First-principles data

Calculations on PtSr$_{3}$Te$_{4}$ (Pmma, no. 51) with DFT (r2SCAN) yield a volume of 35 Å³ per atom. With DFT (r2SCAN), we obtain for Ru$_{7}$B$_{3}$ (P6$_{3}$mc, no. 186) a volume of 11 Å³ per atom. In experiments on it, the volume is 11.37 Å³/atom (diffraction). Calculations on Mn4Rh4C (I4/mmm) with DFT (r2SCAN) yield a volume of 13 Å³ per atom. With DFT (r2SCAN), we obtain for FeMnSi$_{5}$ (Amm2, no. 38) a volume of 13 Å³ per atom.